According to PBEsol, NbCoB2 [Pnma] has an average volume per atom of 9.4 A^3/atom. In experiments on it, the volume is 9.72 Å³/atom (diffraction).
At the r2SCAN+U level, orthorhombic Fe₃NaO₅ [Pnnm, no. 58] shows a magnetization M of 0.00 μB per atom.